DFT results

PET-OMAD-S (machine-learned potential) gives InSi5 [P4/mmm] a single-crystal elastic constant C44 of 5.94 GPa and a νH of 0.395.
r2SCAN predicts that Ba2AuP [Fm-3m] (+0.75% biaxial strain in the (111) plane) has a static εr of 33.3.
LDA gives YPb2BiO6 [C2/m, No. 12] (constrained to the YPb2SbO6 lattice) a calculated min. direct gap of 1.539 eV.
DSH predicts that TiSiC2 [P3m1, No. 156] (pressurized to 6 GPa) has a calculated electronic band gap of 1.89 eV.
PET-OMat-S (machine-learned potential) predicts that LaAg2Si2 [I4/mmm, No. 139] has an E_form of -0.48 eV per atom.
PBEsol gives SrAuIn2Ge [I4mm] (+1% uniaxial strain along [110], other dimensions held) (remark: without LO-TO splitting) a highest optical phonon frequency at Γ of 202 cm^-1.
MEAM (force field) predicts that MnFe2Ni [I4/mmm, No. 139] (remark: without LO-TO splitting) has a highest optical phonon frequency at Γ of 250 cm^-1.
In the lab, LiGaS2 (Pna21) shows an optical gap of 4.02 eV (at 80 K, from a Tauc plot of absorption, on a single crystal). PBEsol predicts that lithium gallium sulfide [I-42d, No. 122] has a calculated min. direct gap of 2.995 eV.
PBEsol gives LaPtGa3 [I4mm, No. 107] an E_form of -0.85 eV per atom.
HSE06 predicts that AgCu2Sn [Ama2] has a near-Fermi-level density of states (DOS, window half-width ≈ 0.2 eV) of 0.231 states/eV per atom.
MS2 gives RbAgS [P-6m2, No. 187] an E_form of -0.63 eV per atom.
LDA predicts that CaHgBr2 [R-3m, No. 166] (remark: without LO-TO splitting) has a highest optical phonon frequency at Γ of 246 cm^-1.
MACE-MPA-0+D3(BJ) (machine-learned potential) predicts that ZrSn2S4Se2 [P3m1, No. 156] (under uniaxial strain of +3% in the [11-20] direction, other dimensions fixed) (remark: without LO-TO splitting) has a highest optical phonon frequency at Γ of 324 cm^-1.
HSE06 gives ScGaAlN3 [I4mm, No. 107] (pressurized to 2.5 GPa) a calculated min. direct gap of 1.974 eV.
r2SCAN predicts that ordered Ba0.5Ca0.5AuAg [P-3m1, No. 164] (pressurized to 2 GPa) has a unit-cell edge length a of 4.751 angstrom, a c-axis lattice parameter of 7.605 angstrom, a crystal density of 8.792 g cm⁻³, an average nearest-neighbor distance ⟨dNN⟩ of 2.939 angstrom, a minimum first-shell distance around Ba of 3.522 angstrom and a maximum distance from Ba to its first-shell neighbors of 3.802 angstrom.
LDA gives K3Ag3Bi2 [R-3m, No. 166] a calculated electronic band gap of 0.82 eV.